| formula | space group | system | method | remark | highest phonon wavenumber at q = 0 (without LO–TO splitting) [1/cm] | expt. |
|---|---|---|---|---|---|---|
| antifluorite dimagnesium stannide | Fm-3m | - | AM05 | without LO-TO splitting | 236 | highest zone-centre phonon 221 cm⁻¹ (antifluorite, ceramic, 300 K, Raman spectroscopy) |
| tetragonal lanthanum oxide fluoride (LaOF) | P4/nmm | - | DFT-PBEsol | without LO-TO splitting | 493 | - |
| tetragonal SnSi4Ge5 | I-4m2 | - | SevenNet-0 (machine-learned potential) | without LO-TO splitting | 338 | - |
| orthorhombic HgSrPBr | Pmm2 | ε_[001] = +2%, uniaxial | PET-OMAD-S+D3(BJ) (machine-learned potential) | without LO-TO splitting | 347 | - |